{"compound": "GaBiN2", "space_group": "No. 123", "method": "WC", "V/N [A^3/atom]": 14}
{"compound": "CdHgSSe", "space_group": "P3m1", "system": "+1.6% uniaxial strain along [0001]", "method": "DFT (r2SCAN)", "V/N [A^3/atom]": 28}
{"compound": "CuPt7", "space_group": "No. 225", "method": "EAM (force field)", "V/N [A^3/atom]": 14, "observed": "volume 14.77 Å³/atom (diffraction)"}
{"compound": "PbSn4Se5", "space_group": "I4/mmm", "method": "PET-OMAD-S (machine-learned potential)", "V/N [A^3/atom]": 27}